PET-MAD-S 1.6 (machine-learned potential) predicts that Al8AsP3Sb4 (I-4m2) has a V/N of 25.1 Å^3/atom.
MACE-MPA-0 (machine-learned potential) gives Au2Cu2InSn3 (P3m1) a V/N of 21.4 Å^3/atom.
PET-OMat-S (machine-learned potential) predicts that YNi2Pt3 (Cmmm) has a V/N of 16.4 Å^3/atom.
GGA-PBEsol predicts that ZnPt (P213) has a V/N of 14.3 Å^3/atom. In the lab, ZnPt (P4/mmm) shows a volume of 14.40 Å³/atom (diffraction).
rev-vdW-DF2 gives BaSr4 (R-3m) a V/N of 56.1 Å^3/atom.
GGA-PBE gives Ag7AuZn8 (Pm-3m) a V/N of 16.1 Å^3/atom.
GGA-PBE predicts that BaSrZrSnO6 (I-4) has a V/N of 14.4 Å^3/atom.
MACE-MPA-0 (machine-learned potential) predicts that scandium orthoniobate (ScNbO4) (I41/a) has a V/N of 11.4 Å^3/atom.
GGA-PBE predicts that Cd4Te3S (P-43m) has a V/N of 33.6 Å^3/atom.
PET-OMat-S (machine-learned potential) gives HfTiSbP (P63mc) a V/N of 19.5 Å^3/atom.
GGA-PBE predicts that HgInAlO4 (R3m) has a V/N of 12.9 Å^3/atom.
SevenNet-0 (machine-learned potential) gives Hf2TiMoSi8 (P2) a V/N of 15.0 Å^3/atom.
GGA-PBEsol gives In6P3Sb2As (Cm) a V/N of 28.8 Å^3/atom.
PET-OMat-S (machine-learned potential) predicts that ZrTi3Co4Sb4 (P-43m) has a V/N of 17.5 Å^3/atom.
GGA-PBEsol gives NaCl-type tin(II) selenide a V/N of 26.3 Å^3/atom. Experimentally, SnSe (Fm-3m) has a volume of 27.27 Å³/atom (diffraction).
MACE-MPA-0 (machine-learned potential) predicts that TiNb2TaO8 (Pm) has a V/N of 11.9 Å^3/atom.